First-principles data

Task: estimate the PBE+D3 result for a 2D form of trigonal CuI in P3m1 (4-layer).
Answer: electron affinity 2.8 eV
Measurements on CuI (F-43m) find an electron affinity of 3 eV.

Q: What does LDA give for the (010) surface of orthorhombic GeNi2Si in Pmn2_1 (10.5 Å thin film)?
A: The calculated band gap is 0.0 eV.

Q: What does PBE+D3 give for a neutral selenium-site vacancy (site 1 of 2) in trigonal Ga4SSe2Te in P3m1 (supercell size: 32 atoms)?
A: The calculated gap between filled and empty levels is 0.000 eV.

Task: estimate the PBE result for the (001) surface of monoclinic PdPtTe4 in P2_1/c (13.3 Å thin film).
Answer: work function 4.0 eV

Task: estimate the PBE result for the (110) surface of zinc-blende BiIn (14.5 Å thin film).
Answer: mean distance to the nearest neighbour 2.953 Å, distance between the film's outermost nuclei 12.75 Å and shortest distance between two atoms 2.941 Å

Q: What does RPBE give for the (001) surface of bcc Fe (11.3 Å thin film)?
A: The work function is 3.2 eV.
Measurements on the (001) surface of Fe (Im-3m) find a work function of 4.68 eV (bcc, single crystal, (001) face).

Q: What does HSE06@PBE give for the (11-20) surface of rhombohedral SSeZn2 in R3m (3.9 Å thin film)?
A: The electron affinity is 3.0 eV.

Task: estimate the PBEsol result for a sheet of Sn2Si2S2Te3Se3 (remark: doubtful).
Answer: work function 5.2 eV

Q: What does PET-OMat-S (machine-learned potential) give for a neutral sulfur-site vacancy (next to 2 Cu and 2 Pt) in orthorhombic AsCuPtS2 in Cmc2_1 (30-site supercell, all Δμ = 0 relative to the elemental phases)?
A: The defect formation energy is 1.7 eV.

Task: estimate the HSE06 result for rhombohedral NaNdS2 in R-3m.
Answer: calculated band gap 3.2 eV

Task: estimate the PBEsol result for the (100) surface of monoclinic Mo5W in C2/m (7.7 Å thin film).
Answer: work function 4.3 eV

Q: What does PBE give for cotunnite-type BaH2?
A: The calculated smallest direct gap is 3.355 eV.

Q: What does SCAN give for the (11-20) surface of GaBAs2 in R3m (7.4 Å film) (remark: doubtful: it includes the strain energy of another functional's geometry)?
A: The surface energy is 0.6 J/m².

Task: estimate the PBE+D3(BJ) result for a chlorine dopant on a selenium site (site 1 of 2) in trigonal SSeSn in P3m1 (1/8 substitution).
Answer: calculated widest gap near the Fermi level 0.490 eV and calculated gap between filled and empty levels 0.000 eV
Measurements on SSeSn (alloy, P-3m1) find a band gap of 1.59 eV (nanostructure, diffuse reflectance).

Q: What does PBEsol give for rhombohedral CoFe2Ni3O8 in R-3m (remark: doubtful)?
A: The density of states within about 0.4 eV of the Fermi level is 0.375 states/eV per atom, the spin polarisation near the Fermi level is -52.03 % and the largest spin moment on one atom is 3.376 μB.

Q: What does r²SCAN give for the (100) surface of tetragonal B2V3 in P4/mbm (5.7 Å thin film)?
A: The work function is 4.1 eV.

Task: estimate the r²SCAN result for a tin dopant on an indium site (site 1 of 2) in monoclinic In3N7Sc4 in C2/m (1/6 substitution).
Answer: substitution energy 1.2 eV

Q: What does r²SCAN give for Sb substituting for Ge (site 1 of 2) in GeSi2N4 in Pm (1 in 4)?
A: The net spin moment of the cell is 0.999 μB and the largest spin moment on one atom is 0.213 μB.

Q: What does LDA give for the (100) surface of orthorhombic TaW in Cmmm (6.4 Å thin film)?
A: The work function is 4.3 eV.

Q: What does PBEsol give for the (100) surface of Ag2In5 in C2/m (5.0 Å film)?
A: The mean distance to the nearest neighbour is 2.985 Å, the distance between the film's outermost nuclei is 4.037 Å and the shortest distance between two atoms is 2.908 Å.

Q: What does PET-MAD-S 1.6 (machine-learned potential) give for tetragonal CaO6SrTi2 in I-42m?
A: The volume is 12 Å³ per atom.

Task: estimate the PBE+D3(BJ) result for a 2D form of rhombohedral GaInS2 in R3m (1L).
Answer: mean distance to the nearest neighbour 2.443 Å, height between the outermost atoms 4.948 Å and lattice constant a 3.720 Å

Task: estimate the LDA result for MnCo in P-6m2.
Answer: calculated band gap 0.0 eV

Task: estimate the LDA result for the (110) surface of thortveitite-type In2Ge2O7 in C2/m (5.2 Å film) (remark: doubtful: it includes the strain energy of another functional's geometry).
Answer: surface energy 1.2 J/m²

Task: estimate the PBE+D3(BJ) result for tetragonal Br2Ca2CuO2 in I4/mmm.
Answer: lattice constant a 3.861 Å, density 4.445 g/cm³ and mean distance to the nearest neighbour 2.378 Å
Measurements on it find a = 3.875, c = 17.264 Å (K2NiF4 type, X-ray diffraction).

Q: What does MACE-MPA-0 (machine-learned potential) give for the (001) surface of monoclinic CoPd in C2/m (17.5 Å thin film)?
A: The surface energy is 1.7 J/m².

Task: estimate the LDA result for Ba2SrZr2Nb2O12 in R-3m (remark: doubtful: it includes the strain energy of another functional's geometry).
Answer: energy of formation -3.6 eV per atom

Q: What does PBEsol give for the (10-10) surface of Mg5Ge in R32 (9.4 Å film)?
A: The work function is 3.6 eV.

Q: What does r²SCAN give for CsRbH2 in P4/mmm?
A: The energy of mixing from RbH and CsH in the Fm-3m structure is 13.03 meV/atom.

Q: What does PET-OMat-S+D3(BJ) (machine-learned potential) give for MgZnTe2 in P3m1?
A: The volume is 31 Å³ per atom.

Task: estimate the PBE result for the (10-10) surface of trigonal Al3GaIn2N6 in P31m (9.9 Å thin film).
Answer: mean distance to the nearest neighbour 1.918 Å, distance between the film's outermost nuclei 8.313 Å and shortest distance between two atoms 1.818 Å

Task: estimate the PBEsol result for the (001) surface of epsilon-Bi2O3 in Pccn (5.6 Å thin film).
Answer: mean distance to the nearest neighbour 2.114 Å, distance between the film's outermost nuclei 5.077 Å and shortest distance between two atoms 2.075 Å